RbY2TlTe4 (P-6m2) by SCAN+rVV10 -> mean atomic volume 36 Å³ per atom
MgPb3S4 (C2/m, #12) by hybrid DFT (HSE06) -> mean atomic volume 24 Å³ per atom
CrVO4-type TlPO4 by SOGGA11 -> mean atomic volume 15 Å³ per atom; vs observed: volume = 12.73 Å³/atom (diffraction)
orthorhombic LaTaO4, uniaxially strained by +1% along [010] by DFT (r2SCAN) -> mean atomic volume 14 Å³ per atom; vs observed: unstrained LaTaO4 (Cmc21): volume = 13.70 Å³/atom (diffraction)
CsRbGaInO4 (P2/m, #10) by DFT-PBEsol -> mean atomic volume 15 Å³ per atom
SrCa3Zn2 (P4/mmm, #123) by DFT (r2SCAN) -> mean atomic volume 32 Å³ per atom
PdSb2 (Pnnm, #58), uniaxially strained by -2.4% along [010] by optB86b-vdW -> mean atomic volume 24 Å³ per atom; vs observed: unstrained PdSb2 (Pa-3): volume = 22.45 Å³/atom (diffraction)
Te (P3121), -1% uniaxial strain along [0001] by PBEsol+D3(BJ) (remark: doubtful: it relaxed to a cell whose proportions differ from the given one's by over 8%) -> mean atomic volume 31 Å³ per atom; vs observed: unstrained Te (P3221): volume = 33.77 Å³/atom (diffraction)
BaLaZn2Si2 (C2/m) by DFT-PBEsol -> mean atomic volume 24 Å³ per atom
W3MoS3Se5 (P3m1, #156), under 3 GPa by r2SCAN+rVV10 -> mean atomic volume 19 Å³ per atom
Bi3SbSe3Te3 (R3m, #160) by rVV10 -> mean atomic volume 32 Å³ per atom
BaCaCuGa (R3m, #160) by PET-OMat-S (machine-learned potential) -> mean atomic volume 32 Å³ per atom